Formula, Space group, System, Theory, Result, observed
W2OF8, No. 12, under biaxial strain of +1.2% in the (001) plane, r2SCAN+rVV10, strain perpendicular to the (001) plane -0.261 %, -
manganese nitride (Mn6N), No. 162, under biaxial strain of -0.8% in the (0001) plane, PBEsol+DMFT, largest long-lived d-shell local moment in the paramagnetic state 0.547 μB; largest instantaneous d-shell moment m_inst 2.135 μB; quasiparticle mass renormalization 1.720, -
WRu4Al3 intermetallic, No. 47, -, r²SCAN, mean atomic volume 13.7 Å³ per atom, -
lead tin oxide (Pb3SnO6), No. 148, -1% uniaxial deformation along [11-20], HSE06, calculated electronic band gap 1.70 eV, -
aluminum arsenide (AlAs), No. 136, -, r²SCAN, bulk modulus K 70 GPa, "AlAs (zincblende, F-43m): bulk modulus = 77 GPa"
Al4PAs3, No. 115, -, PBEsol+D3(BJ), effective mass of electrons 0.30 mₑ, -
Zr4AlSn intermetallic, No. 97, -, r²SCAN, density of states within about 0.2 eV of the Fermi energy 0.726 states/eV per atom; directionally averaged bare plasma frequency 3.062 eV; unscreened plasma energy in the basal plane 3.010 eV; ω_p ∥ c 3.164 eV; mean ρ_0 × λ over crystal directions 17.69 10⁻¹⁶ Ω m²; in-plane ρλ product 17.74 10⁻¹⁶ Ω m², -
Hf3Ca3Sb2P4, No. 2, -, r²SCAN, D_calc 6.106 g/cm3; mean nearest-neighbour (NN) spacing 2.724 Å; unit-cell edge length a 6.858 Å; lattice parameter b 6.882 Å; lattice parameter c 7.149 Å; mean distance d_avg of the 6 nearest atoms from the Ca site 2.977 Å, -
Mg4ZnGa intermetallic, No. 97, -, AM05, density of states within about 0.2 eV of the Fermi energy 0.389 states/eV per atom, -
Ba3As2Bi, No. 189, -, PET-OMAD-S+D3(BJ) (machine-learned potential), mean atomic volume 36.1 Å³ per atom, -
La3YO6, Cm, -, GGA-PBEsol, mean atomic volume 15.3 Å³ per atom, -
cesium palladium selenide (Cs2PdSe2), No. 71, -, GGA-PBEsol, lowest zone-centre optic mode frequency (negative when imaginary) 43.29 cm-1, -
Ag2TeI4, No. 87, under biaxial strain of -0.8% in the (100) plane, MACE-MPA-0 (machine-learned potential), lowest zone-centre optic mode frequency (negative when imaginary) 32.53 cm-1, -
Ba6S5Te, No. 12, under +6.75% shear between [001] and [010], HSE06, calculated smallest valence-to-conduction band gap at the same k-point 2.863 eV, -
Ga5P2As3, No. 119, -, r²SCAN, "second-order elastic constant C33 128.8 GPa; second-order elastic constant C44 62.95 GPa; Poisson's ratio (Hill) 0.233; empirically predicted hardness H_V 7.753 GPa; speed of sound (longitudinal, polycrystalline) 5.507 km/s; polycrystalline shear wave velocity 3.250 km/s", -
gallium aluminum nitride (GaAl3N4), No. 215, -, GGA-PBEsol, calculated electronic band gap 3.30 eV, "GaAl3N4 (alloy, P63mc): band gap = 5.2 eV (film, doped, 295 K, photoluminescence)"
AlHf2C MAX phase, -, -, r²SCAN, D_calc 9.936 g/cm3; mean nearest-neighbour (NN) spacing 2.446 Å; unit-cell edge length a 3.264 Å; lattice parameter c 14.34 Å; mean distance d_avg of the 3 nearest atoms from the Hf site 2.261 Å, "density = 9.94 g/cm³ (theoretical density from lattice parameters), a = 3.276, c = 14.363 Å"
Pd, Fm-3m, -0.75% biaxial strain in the (111) plane, rMS-RPBEl, "in-plane ρλ product 4.069 10⁻¹⁶ Ω m²; bulk resistivity × MFP, c direction 4.792 10⁻¹⁶ Ω m²; strain energy per atom 1.317 meV atom⁻¹; mean biaxial stress (tension positive) -2.070 GPa", -
BaSrPdAl intermetallic, No. 160, -, PET-OMat-S (machine-learned potential), second-order elastic constant C11 22.50 GPa; second-order elastic constant C12 7.57 GPa; second-order elastic constant C13 -8.73 GPa; second-order elastic constant C33 -8.09 GPa; second-order elastic constant C44 -0.51 GPa, -
lithium gallium telluride (LiGaTe2), No. 115, -, rSCAN, calculated smallest valence-to-conduction band gap at the same k-point 1.003 eV, "LiGaTe2 (chalcopyrite, I-42d): band gap = 2.41 eV (single crystal, 298 K)"
Mg4Au4GaHg3 intermetallic, No. 215, -, TM, mean atomic volume 21.5 Å³ per atom, -
potassium barium platinum oxide (K2BaPtO4), No. 119, -, AM05, calculated electronic band gap 0.00 eV, -
hafnium indium platinum nitride (Hf4InPtN2), No. 187, -, r2SCAN+SOC, density of states within about 0.2 eV of the Fermi energy 0.463 states/eV per atom, -
AgAsF4, No. 123, -, GGA-PBEsol, formation enthalpy -1.53 eV per atom, -
Cs2TeCl4Br2, No. 139, -, PET-OMat-S (machine-learned potential), "second-order elastic constant C44 5.59 GPa; Poisson's ratio (Hill) 0.245; speed of sound (longitudinal, polycrystalline) 2.031 km/s; polycrystalline shear wave velocity 1.180 km/s; Debye characteristic temperature from elastic data 116.7 K", -
TiV2Sn intermetallic, No. 40, -, GGA-PBEsol, mean atomic volume 15.6 Å³ per atom, -
ScTaIr2, Cmmm, -, HSE06, calculated electronic band gap 0.00 eV, -
GaTa4C2As, No. 187, at the lattice parameters of Ta4SnC2As, GGA-PBEsol, "ρ_ab (phonon-limited, 300 K) 16.19 μΩ·cm; phonon resistivity ρ_ph parallel to c at room temperature 78.86 μΩ·cm; e-ph coupling constant 0.387; electronic mean free path ℓ at room temperature 7.164 nm", -
strontium silver selenide (SrAg2Se2), No. 166, -, SevenNet-0 (machine-learned potential), mean atomic volume 25.1 Å³ per atom, -
TiAuIn2 intermetallic, No. 123, "uniaxial [001] strain of -3.6%, laterally clamped", HSE12s+SOC, "density of states within about 0.2 eV of the Fermi energy 0.449 states/eV per atom; average electron speed at the Fermi level 5.167 10⁵ m/s; strain energy per atom 13.15 meV atom⁻¹; uniaxial stress (+ tensile, − compressive) -6.640 GPa", -
ZnHgSe2, Cm, +1% uniaxial strain along [001], HSE06, calculated smallest valence-to-conduction band gap at the same k-point 0.897 eV, -
indium aluminum arsenide (In3Al2As5), No. 160, +3% uniaxial deformation along [0001], HSE06, mean atomic volume 26.6 Å³ per atom, -